First-principles data

Q: What does SevenNet-l3i5 (machine-learned potential) give for Hg5S3SeTe [R3m]?
A: The volume is 23.7 Å³/atom.

Task: estimate the MS-B86bl result for CrRh4 [I4/m].
Answer: net moment 0.37 μB/atom

Q: What does HSE06+D3 give for silicon diselenide [Ibam] (remark: doubtful: two programs disagree under rev-vdW-DF2)?
A: The lattice constant b is 10.44 Å.
Experiment gives it a = 5.998, b = 9.669, c = 5.851 Å (diffraction, on the paper's own axes).

Q: What does r²SCAN give for Ga6PAs5 [C2]?
A: The hole mass (harmonic mean over directions) is 0.139 m_e.

Task: estimate the TM result for PbIrBaO6 [P312].
Answer: volume 16.6 Å³/atom

Task: estimate the HSE06 result for MnScCl5 [C2/c] (spins parallel).
Answer: net moment 0.71 μB/atom

Task: estimate the r²SCAN result for NaYO2 [P63/mmc] (at 10 GPa).
Answer: computed band gap 4.77 eV

Task: estimate the r2SCAN+D3(BJ) result for C11H6ClO3P [P-1] (at 3 GPa).
Answer: volume 9.6 Å³/atom
In the lab, C11H6ClO3P (P-1) at ambient pressure shows a volume of 11.48 Å³/atom (143 K, diffraction).

Q: What does LDA give for Mn2Ti [Fd-3m] (spins up-up-down-down) (remark: doubtful)?
A: The volume is 11.9 Å³/atom.
In experiments on Mn2Ti (P63/mmc), the volume is 13.38 Å³/atom (diffraction).

Q: What does rVV10 give for RePt3S8 [C2/m]?
A: The density is 7.397 g/cm³, the mean distance to the nearest neighbour is 2.429 Å, the lattice constant a is 12.03 Å, the lattice constant b is 3.586 Å, the lattice constant c is 12.04 Å and the β of the conventional cell is 117.4 °.

Task: estimate the r2SCAN+rVV10 result for SnZrHfTe6 [P3m1] (+1.6% biaxial strain in the (11-20) plane, other dimensions held).
Answer: mean distance to the nearest neighbour 2.919 Å, shortest distance from Zr to its first shell of neighbours 2.920 Å and longest distance from Zr to its first shell of neighbours 2.933 Å

Q: What does AM05 give for In5SbAs4 [I4/mmm]?
A: The computed band gap is 0.00 eV.